Computed values

r²SCAN+rVV10 run on LiO3 (Imm2) finished: total magnetic moment per atom = 0.00 μ_B/atom
PBE run on PbMgF6 (R-3) finished: average volume per atom = 15.4 A^3/atom [expt.: volume 13.88 Å³/atom (diffraction)]
rev-vdW-DF2 run on PtGa2I8 (C2/m) finished: mass density = 5.21 g cm⁻³, energy relative to competing phases = 17 meV per atom
r2SCAN run on LiNbB3 (R-3m) finished: modulus of rigidity (G) = 59 GPa, Young's modulus = 142 GPa
PBE run on CeIn4 (Imma) finished: mass density = 7.55 g cm⁻³, energy relative to competing phases = 35 meV per atom, cohesion energy = 3.03 eV atom⁻¹, N(EF) = 1.56 per eV per atom
G0W0 with spin-orbit coupling run on RbF·H2O (Pnma) finished: calculated bandgap = 9.98 eV
r²SCAN+U run on K2NiVF6 (Fm-3m) finished: maximum local magnetic moment = 2.28 Bohr magnetons, saturation magnetic polarisation Js = 0.43 T, energy gain of the FM state over the most stable alternative spin configuration = 6 meV per magnetic atom
r2SCAN run on NaCuSe (P4/nmm) finished: average sound velocity vm = 2.41 km/s, maximum speed of sound in any direction = 4.40 km/s, minimum sound velocity over all directions = 1.73 km/s, polycrystalline acoustic impedance = 19.5 MRayl, Cahill's glass limit of the phonon thermal conductivity at 300 K = 0.62 W m⁻¹ K⁻¹
r2SCAN run on Y3Rh4Si4 (I-43m) finished: mass density = 6.52 g cm⁻³, cohesion energy = 5.80 eV atom⁻¹, N(EF) = 0.83 per eV per atom
r²SCAN+U+rVV10 run on K2Co3O6 (P1) finished: average volume per atom = 13.4 A^3/atom
r2SCAN run on Cs2KCd3P3 (P-62m), temperature: 300 finished: phonon thermal conductivity κph in the direction where it is highest, from the Boltzmann equation with r2SCAN at 300 K = 1.02 W m⁻¹ K⁻¹, smallest principal value of the lattice thermal conductivity tensor at 300 K from the Boltzmann transport equation with r²SCAN = 0.57 W m⁻¹ K⁻¹, max-to-min anisotropy ratio of the phonon thermal conductivity at 300 K from r²SCAN BTE calculations = 1.78, isotropic average of the lattice thermal conductivity tensor at 300 K without isotopic disorder (phonon Boltzmann equation, r2SCAN meta-GGA) = 0.87 W m⁻¹ K⁻¹, average relative linewidth ⟨Γ/ω⟩ at 300 K from the r2SCAN phonon Boltzmann equation = 4.2 %, proportion of κL due to wave-like phonon tunnelling at 300 K (Boltzmann equation, r2SCAN) = 15 %
PBE run on TiCoH6 (F-43m) finished: calculated bandgap = 0.00 eV